Computed values

CsK2TlBr6 [No. 146]; r²SCAN; band gap E_g neglecting spin-orbit coupling (r2SCAN): 2.22 eV
WMoSe3S [No. 156]; r²SCAN; band gap E_g neglecting spin-orbit coupling (r2SCAN): 0.35 eV
Fr2AgSbBr6 [No. 225]; r²SCAN; band gap E_g neglecting spin-orbit coupling (r2SCAN): 1.07 eV
BaCu2HfS4 [No. 23]; r²SCAN; band gap E_g neglecting spin-orbit coupling (r2SCAN): 1.63 eV
Cs2RbMgF5 [No. 71]; r²SCAN; band gap E_g neglecting spin-orbit coupling (r2SCAN): 6.48 eV
PbSbF7 [No. 2]; r²SCAN; band gap E_g neglecting spin-orbit coupling (r2SCAN): 4.61 eV
BaYSi4N7 [P63mc]; r²SCAN; band gap E_g neglecting spin-orbit coupling (r2SCAN): 3.45 eV [expt.: optical gap 4.9 eV (for creating an exciton, at an unstated temperature, by diffuse reflectance)]
Ag3GeF7 [No. 8]; r²SCAN; band gap E_g neglecting spin-orbit coupling (r2SCAN): 1.23 eV
CaSe2O5 [Pbca]; r²SCAN; band gap E_g neglecting spin-orbit coupling (r2SCAN): 3.94 eV
Ca2TiGeO6 [No. 123]; r²SCAN; band gap E_g neglecting spin-orbit coupling (r2SCAN): 3.03 eV
K2ZnS2 [No. 72]; r²SCAN; band gap E_g neglecting spin-orbit coupling (r2SCAN): 3.38 eV [expt.: band gap 3.9 eV (powder, diffuse reflectance)]
Ca4SnS5 [No. 139]; r²SCAN; band gap E_g neglecting spin-orbit coupling (r2SCAN): 0.57 eV
K2OsO2(OH)4 [No. 139]; r²SCAN; band gap E_g neglecting spin-orbit coupling (r2SCAN): 0.47 eV
C5H7N3O3 [No. 14]; r²SCAN; band gap E_g neglecting spin-orbit coupling (r2SCAN): 3.73 eV
sulvanite Cu3NbTe4; r²SCAN; band gap E_g neglecting spin-orbit coupling (r2SCAN): 1.09 eV
Ca3TeSe2 [No. 71]; r²SCAN; band gap E_g neglecting spin-orbit coupling (r2SCAN): 2.08 eV